Calculations on the (100) face of orthorhombic HfO$_2$ (hafnium dioxide) [Pmn2$_1$, #31] (slab thickness = 3.4 Å) with DFT-HSE06 yield a computed bandgap of 5.67 eV. Experimentally, bulk HfO2 (P21/c) has a band gap of 5.9 eV.
Calculations on an In$_\text{Zn}$ center (8-fold site) in rhombohedral Ca$_4$Zn$_3$Sn [R$\bar{3}$m, #166] (1 in every 12 substituted) with DFT-PBEsol yield a substitution energy of -0.74 eV.
Calculations on trigonal GaAl$_5$P$_5$As [P3m1, #156] with DFT-HSE06 yield a computed largest energy gap near the Fermi level of 1.935 eV and a computed energy gap between occupied and unoccupied states of 1.935 eV.
Calculations on a neutral Vac$_\text{Mg}$ center (9-fold site) in orthorhombic Mg$_8$Pd$_2$Sn$_3$ [Cmmm, #65] (26 atoms/cell) with DFT-r2SCAN yield an average DOS within approximately ±0.4 eV of the Fermi level of 0.336 states/eV per atom.
Calculations on tetragonal NbTa$_8$ [I4/mmm, #139] with SevenNet-l3i5 (machine-learned potential) yield a bulk modulus B of 195 GPa.
With DFT-PBEsol, we obtain for a Pd$_\text{Ag}$ center in trigonal Ti$_2$AgCu$_3$ [P3m1, #156] (1 in every 9 substituted) an average DOS within approximately ±0.4 eV of the Fermi level of 0.760 states/eV per atom.
Calculations on a neutral Ti vacancy in TiTaNi2Si2 [Amm2] (24-atom cell, from the pure elements) with rev-vdW-DF2 (remark: doubtful: it includes the strain energy of another functional's geometry) yield an E$_{form}$ of 2.80 eV.
Calculations on Y6Ga2SeS11 [Cm] with DFT-r2SCAN (remark: doubtful) yield a CBM effective mass of 0.67 m_0.